{"compound": "Al4In2NP5", "space_group": "Cm", "system": "uniaxial [100] strain of -0.75%", "method": "r2SCAN meta-GGA", "atomic volume [A^3/atom]": 20.1}
{"compound": "In4AsN3", "space_group": "P-43m", "system": "+1.5% uniaxial strain along [001]", "method": "CHGNet 0.3.0 (machine-learned potential)", "atomic volume [A^3/atom]": 19.0}
{"compound": "Ir2La3", "space_group": "R-3", "method": "BLYP", "atomic volume [A^3/atom]": 28.2}
{"compound": "V3Zr2N5", "space_group": "R-3m", "method": "DFT (PBE)", "atomic volume [A^3/atom]": 10.1}
{"compound": "MoCr2O9", "space_group": "Cmmm", "method": "PET-OMAD-S (machine-learned potential)", "atomic volume [A^3/atom]": 13.3}
{"compound": "B2AsSb", "space_group": "P-4m2", "method": "DFT-LDA", "atomic volume [A^3/atom]": 15.4}
{"compound": "NbTiSi4", "space_group": "F222", "method": "DFT (PBEsol)", "atomic volume [A^3/atom]": 14.1}
{"compound": "Sn3Ge3SeS2Te3", "space_group": "Cm", "method": "rVV10", "atomic volume [A^3/atom]": 28.4}
{"compound": "BiCd2", "space_group": "P63/mmc", "method": "DFT (PBE)", "atomic volume [A^3/atom]": 27.1}
{"compound": "ordered Sc0.6Al0.4N", "space_group": "R-3m", "method": "SevenNet-0 (machine-learned potential)", "atomic volume [A^3/atom]": 10.3}
{"compound": "BeLiAs", "space_group": "P4/nmm", "system": "uniaxial [100] strain of +1%", "method": "WC", "atomic volume [A^3/atom]": 14.4, "lab value": "unstrained BeLiAs (P4/nmm): volume = 14.57 Å³/atom (diffraction)"}
{"compound": "ordered ZnS0.75Se0.25", "space_group": "P3m1", "system": "uniaxial [11-20] strain of -1%", "method": "Stillinger-Weber (force field)", "atomic volume [A^3/atom]": 20.5}
{"compound": "MgHo2Co2", "space_group": "Cmmm", "method": "DFT (PBE)", "atomic volume [A^3/atom]": 20.9}
{"compound": "MoNbGe2Si2", "space_group": "F222", "method": "DFT (PBE)", "atomic volume [A^3/atom]": 15.2}
{"compound": "ordered KTa0.5Nb0.5O3", "space_group": "P4mm", "system": "biaxial ε∥ = -1.6%, (001) plane", "method": "DFT (PBE)", "atomic volume [A^3/atom]": 13.2}
{"compound": "ordered Sn0.625Ge0.375", "space_group": "Cm", "method": "GFN1-xTB (tight binding)", "atomic volume [A^3/atom]": 29.6}
{"compound": "diamond (carbon)", "system": "biaxial ε∥ = +3.6%, (001) plane", "method": "SCC-DFTB (tight binding)", "atomic volume [A^3/atom]": 6.0, "lab value": "unstrained C (Fd-3m): volume = 5.67 Å³/atom (diffraction)"}
{"compound": "Co2Zr4B", "space_group": "Fd-3m", "method": "DFT (PBE)", "atomic volume [A^3/atom]": 17.0}
{"compound": "zincblende zinc sulfide", "space_group": "F-43m", "method": "DFT (PBEsol)", "atomic volume [A^3/atom]": 19.2, "lab value": "volume = 19.84 Å³/atom (diffraction)"}
{"compound": "ZnHgPI", "space_group": "Pmm2", "system": "biaxial ε∥ = -2%, (001) plane", "method": "PET-OMAD-S (machine-learned potential)", "atomic volume [A^3/atom]": 27.4}
{"compound": "WHfO5", "space_group": "Pmn21", "system": "uniaxial [001] strain of -1.5%", "method": "PET-OMAD-S (machine-learned potential)", "atomic volume [A^3/atom]": 14.0}
{"compound": "ordered Ga0.5Al0.5As", "space_group": "P3m1", "method": "r2SCAN meta-GGA", "atomic volume [A^3/atom]": 22.8}
{"compound": "ordered Ta0.5Nb0.5O2", "space_group": "Cmmm", "method": "CHGNet 0.3.0 (machine-learned potential)", "atomic volume [A^3/atom]": 12.2}
{"compound": "ordered GaSe0.25S0.75", "space_group": "P3m1", "method": "PET-OMAD-S+D3(BJ) (machine-learned potential)", "atomic volume [A^3/atom]": 20.9}
{"compound": "ordered InP0.5As0.5", "space_group": "P3m1", "method": "GFN1-xTB (tight binding)", "atomic volume [A^3/atom]": 27.3}
{"compound": "demicheleite-(I) (bismuth sulfoiodide)", "system": "uniaxial [100] strain of -4.5%", "method": "DFT-LDA", "remark": "doubtful: it relaxed to a cell whose proportions differ from the given one's by over 8%", "atomic volume [A^3/atom]": 27.8, "lab value": "unstrained BiSI (Pnma): volume = 29.62 Å³/atom (diffraction)"}
{"compound": "ordered Hf0.5Zr0.5Se2", "space_group": "P-3m1", "method": "DFT-LDA", "atomic volume [A^3/atom]": 23.3}
{"compound": "ScSi2NbTe8", "space_group": "Cm", "system": "uniaxial [010] strain of -2.25%", "method": "PET-MAD-S 1.6 (machine-learned potential)", "atomic volume [A^3/atom]": 29.3}
{"compound": "SrAgAs", "space_group": "P63/mmc", "system": "+2.4% uniaxial strain along [1-100]", "method": "DFT-LDA", "atomic volume [A^3/atom]": 23.5, "lab value": "unstrained SrAgAs (P63/mmc): volume = 24.55 Å³/atom (diffraction)"}
{"compound": "VBiC2", "space_group": "R3m", "method": "MACE-MPA-0+D3(BJ) (machine-learned potential)", "atomic volume [A^3/atom]": 15.4}
{"compound": "RuZrSr2O6", "space_group": "P4/mbm", "system": "uniaxial [110] strain of +2%", "method": "MACE-MPA-0 (machine-learned potential)", "atomic volume [A^3/atom]": 13.6}
{"compound": "Ti2NbHfO8", "space_group": "Cmm2", "system": "uniaxial [100] strain of -2%", "method": "MACE-MPA-0 (machine-learned potential)", "atomic volume [A^3/atom]": 11.6}